Computed values

BPS4 (space group I-4), (100) surface, 5.3 Å film by DFT (LDA) (remark: doubtful: it includes the strain energy of another functional's geometry) -> surface formation energy 0.6 J/m^2
Cs2Rb2PCl (space group No. 166), substitutional Se impurity at the Cl site, 1 out of 4 by DFT (r2SCAN) -> total magnetization of the cell 1 Bohr magnetons, highest spin moment of any atom 0.121 Bohr magnetons
AlGa2InS6 (space group No. 8), two-dimensional structure, 1-layer-thick film by PET-MAD-S 1.6+D3(BJ) (machine-learned potential) -> cleaving energy 0.5 J/m^2
CuInTe2 (space group P-4m2), sheet, 2 layers by PBE+D3(BJ) -> mean NN distance 2.792 Å, geometric thickness (center to center of the outermost atoms) 9.622 Å, mean spacing of neighbouring layers 5.966 Å
MoWS3Te (space group No. 156), neutral Te vacancy defect, relative to the pure elements, supercell of 24 atoms by DFT (LDA) (remark: doubtful: it includes the strain energy of another functional's geometry) -> ΔEf 1.8 eV
TiCrN2 (space group No. 123), substitutional C impurity at the N site (next to 2 Cr and 4 Ti), 1 out of 16 by DFT (PBE) (remark: doubtful: the average over energy may be far from the value at the Fermi level itself, and can even change the other way) -> DOS within ~0.4 eV of EF 0.418 states/eV per atom, near-EF spin polarization 5.23 %
(001) CuNi3Pt2 surface (space group No. 10), 18.7 Å thin film by DFT (LDA) -> mean NN distance 2.501 Å, film thickness (nucleus to nucleus) 16.59 Å, minimum nearest-neighbour distance 2.477 Å
IrPdGe (space group No. 6) by PET-OMat-S (machine-learned potential) -> formation energy from the elements -0.2 eV/atom
argutite (GeO2), substitutional P impurity at the O site, 1 out of 16 by optB88-vdW (remark: doubtful: it includes the strain energy of another functional's geometry) -> substitution energy 6.4 eV
Sb2Te3 (space group No. 62) by PET-OMat-S+D3(BJ) (machine-learned potential) -> V/N 32 Å3/atom [experimental value: Sb2Te3 (R-3m): volume = 31.97 Å³/atom (302 K, diffraction)]
AlSc3N4 (space group No. 221) by HSE03 -> calculated bandgap energy 1.3 eV
PdPtTe4O10 (space group P-1), sheet, 1 layer by DFT (LDA) -> work function Φ 4.2 eV